Simulation summary

| Formula | Symmetry | System | Theory | Remark | Result | expt. |
|---|---|---|---|---|---|---|
| hcp Y | P6_3/mmc | ε_biax = +1.5% in the (11-20) plane, all other strains zero | PBEsol | - | mean nearest-neighbor separation 3.528 angstrom; d_min(Y–first shell) 3.528 angstrom; maximum distance from Y to its first-shell neighbors 3.638 angstrom | - |
| tetragonal Zn2SeTe | P-4m2 | - | PBEsol on HSE06 bands with spin–orbit coupling | - | hole mobility within the (001) plane at 300 K 183.0 cm²/(V s); μh (∥ c, 300 K) 108.5 cm²/(V s); hole mobility at 300 K averaged over directions in the strained plane 183.0 cm²/(V s); hole mobility perpendicular to the strained plane at 300 K 108.5 cm²/(V s) | - |
| perovskite KMgF3 | Pm-3m | - | PBEsol | without LO-TO splitting | highest optical phonon frequency at Γ 469 cm-1 | highest zone-centre phonon = 456.7 cm⁻¹ (single crystal, infrared reflectivity at room temperature) |
| tetragonal Al2InN3 | I-4m2 | (001) in-plane biaxial strain of -4.5% | LDA | - | electron effective mass 0.23 m₀ | - |